Simulation summary

When monoclinic Pb3Ta2O8 (C2, #5) is calculated with DFT-PBEsol, the conduction-band effective mass is 0.74 mₑ.
When monoclinic Cu2ScAlO4 (C2/m, #12) (+1% uniaxial strain along [010]) is calculated with DFT-PBEsol, the conduction-band effective mass is 0.64 mₑ.
When vacancy-ordered double perovskite Rb2SnCl6 (Fm-3m) is calculated with DFT-PBE, the conduction-band effective mass is 0.58 mₑ.
When monoclinic GeSi3O8 (P2/m, #10) (+3% biaxial strain in the (001) plane) is calculated with DFT (LDA), the conduction-band effective mass is 0.44 mₑ.
When Ga5AlAs6 (Cm) (+1% biaxial strain in the (001) plane) is calculated with DFT-r2SCAN, the conduction-band effective mass is 0.07 mₑ.
We ran DFT-PBE on rock-salt CaSe (Fm-3m) and found that its conduction-band effective mass is 0.40 mₑ.
We ran PW91 on rhombohedral GaAlN2 (R3m, #160) (+3% biaxial strain in the (0001) plane) and found that its conduction-band effective mass is 0.19 mₑ.
When monoclinic WMo3O12 (Pm, #6) is calculated with r²SCAN+rVV10, the conduction-band effective mass is 0.95 mₑ.
When Zn3S2Se (P3m1) is calculated with PBE+D3, the conduction-band effective mass is 0.14 mₑ.
When GaAlAsSb (R3m) is calculated with DFT-PBEsol, the conduction-band effective mass is 0.08 mₑ.
When defect chalcopyrite cadmium gallium selenide (-3% biaxial strain in the (001) plane) is calculated with DFT-PBEsol, the conduction-band effective mass is 0.12 mₑ. In the lab, unstrained CdGa2Se4 (I-4) shows an electron mass of 0.14 m_e (single crystal, 13 K, analysis of measured exciton spectra).
We ran rev-vdW-DF2 on Ca2AlTaO6 (P4/mmm) (remark: doubtful) and found that its conduction-band effective mass is 0.41 mₑ.
We ran DFT (LDA) on tetragonal YScInN3 (I4mm, #107) (remark: doubtful) and found that its conduction-band effective mass is 0.29 mₑ.
When MgCd2Se3 (P21) (+1% uniaxial strain along [010]) is calculated with DFT-r2SCAN, the conduction-band effective mass is 0.15 mₑ.
When a two-dimensional structure of CrMoO6 (+1% biaxial strain in its plane) is calculated with rSCAN, the conduction-band effective mass is 1.13 mₑ.
When Sr2ZrTiO6 (Amm2) (started as Amm2) is calculated with DFT-PBEsol, the conduction-band effective mass is 2.31 mₑ.